{"formula": "CaRuIrSi2", "sg": "I-4m2, No. 119", "xc": "MACE-MPA-0 (machine-learned potential)", "mean atomic volume [A^3/atom]": 17}
{"formula": "ordered AlAs0.2Sb0.8", "sg": "R3m, No. 160", "xc": "r2SCAN", "remark": "without LO-TO splitting", "highest optical phonon frequency at Γ [cm⁻¹]": 359}
{"formula": "Co2WAl", "sg": "P4/mmm", "xc": "MS2", "DOS within ~0.2 eV of EF [states/eV per atom]": 0.295, "average Fermi velocity [10⁵ m/s]": 5.818}
{"formula": "CdO", "sg": "F-43m", "case": "at 12 GPa", "xc": "HSE06", "calculated minimum direct band gap [eV]": 1.003, "lab value": "CdO (Fm-3m): smallest direct gap = 2.26 eV (polycrystal, optical, degenerate n-type, annealed at 900 C, Burstein shifted, photocurrent spectroscopy)"}
{"formula": "CrGa2S4", "sg": "P-3m1, No. 164", "case": "-0.75% biaxial strain parallel to (0001)", "xc": "HSE06", "magnetic moment [Bohr magnetons per atom]": 0.6}
{"formula": "titanium orthosilicate", "sg": "F-43m, No. 216", "xc": "MACE-MPA-0 (machine-learned potential)", "formation enthalpy [eV atom⁻¹]": -3.0}
{"formula": "Heusler TiFe2Sn", "sg": "Fm-3m", "xc": "r2SCAN", "mean atomic volume [A^3/atom]": 13, "lab value": "volume = 13.96 Å³/atom (diffraction)"}
{"formula": "SnGe2Te6", "sg": "C2/c, No. 15", "xc": "r2SCAN", "lowest q = 0 optical phonon frequency ν_opt (minus sign if imaginary) [cm⁻¹]": 22.94}
{"formula": "chalcopyrite silver aluminum sulfide", "case": "+2.4% biaxial strain parallel to (110)", "xc": "PBEsol", "remark": "without LO-TO splitting", "highest optical phonon frequency at Γ [cm⁻¹]": 420}
{"formula": "In2Bi2Se5", "sg": "P-3m1, No. 164", "case": "-1.5% biaxial strain parallel to (0001)", "xc": "SevenNet-0+D3(BJ) (machine-learned potential)", "remark": "without LO-TO splitting", "highest optical phonon frequency at Γ [cm⁻¹]": 164}
{"formula": "Cu2AlBS4", "sg": "I-4", "case": "+0.8% biaxial strain in the (001) plane", "xc": "r2SCAN", "mean atomic volume [A^3/atom]": 16}
{"formula": "SbNS2Cl6", "sg": "Immm", "case": "at 0.5 GPa", "xc": "PET-OMat-S+D3(BJ) (machine-learned potential)", "remark": "without LO-TO splitting", "highest optical phonon frequency at Γ [cm⁻¹]": 1498}
{"formula": "ordered Cd0.4Hg0.6S0.2Se0.2Te0.6", "sg": "Cm, No. 8", "xc": "PBEsol", "S-wave velocity of the polycrystalline material [km s⁻¹]": 1.432, "Debye temperature from elastic constants [K]": 152.6}
{"formula": "BeInAlTeSe3", "sg": "P1, No. 1", "case": "at 6 GPa", "xc": "r2SCAN", "cell parameter a [Å]": 5.521, "b-axis lattice constant [Å]": 5.545, "cell parameter along the c axis [Å]": 6.542, "density ρ [g/cm^3]": 5.251, "average nearest-neighbor distance ⟨dNN⟩ [Å]": 2.310, "minimum first-shell coordination distance d_min of Se [Å]": 2.208}
{"formula": "La2Rh2Ag", "sg": "P2/m", "case": "-2.4% biaxial strain in the (001) plane", "xc": "BEEF-vdW", "DOS within ~0.2 eV of EF [states/eV per atom]": 0.567}
{"formula": "cadmium sulfide", "sg": "P4_2/mnm, No. 136", "case": "uniaxial [110] strain of -2.4%", "xc": "PET-MAD-S 1.6 (machine-learned potential)", "strain energy per atom [meV atom⁻¹]": 1.727, "σ_uniaxial (tensile > 0) [GPa]": -0.879}
{"formula": "Mg2In", "sg": "P-62m, No. 189", "xc": "PBEsol", "formation enthalpy [eV atom⁻¹]": -0.1}
{"formula": "ordered MgS0.5Se0.5", "sg": "R-3m, No. 166", "case": "+0.5% biaxial strain parallel to (0001)", "xc": "HSE06", "mean atomic volume [A^3/atom]": 19}
{"formula": "AgCaSbO4", "sg": "I-4, No. 82", "xc": "PBEsol+D3(BJ)", "calculated minimum direct band gap [eV]": 1.155}
{"formula": "CaCP2", "sg": "R-3m", "xc": "LDA", "formation enthalpy [eV atom⁻¹]": 0.1}
{"formula": "Lu4SnC2Sb", "sg": "P-6m2, No. 187", "xc": "PBEsol", "formation enthalpy [eV atom⁻¹]": -0.7}
{"formula": "LaYPtGe", "sg": "Amm2, No. 38", "xc": "r2SCAN", "mean atomic volume [A^3/atom]": 25}
{"formula": "Al6GaN3As4", "sg": "R3m", "xc": "rVV10", "DOS within ~0.4 eV of EF [states/eV per atom]": 0.082}
{"formula": "ordered CaGa0.5Al0.5", "sg": "Cmcm, No. 63", "xc": "PET-OMAD-S (machine-learned potential)", "formation enthalpy [eV atom⁻¹]": -0.4}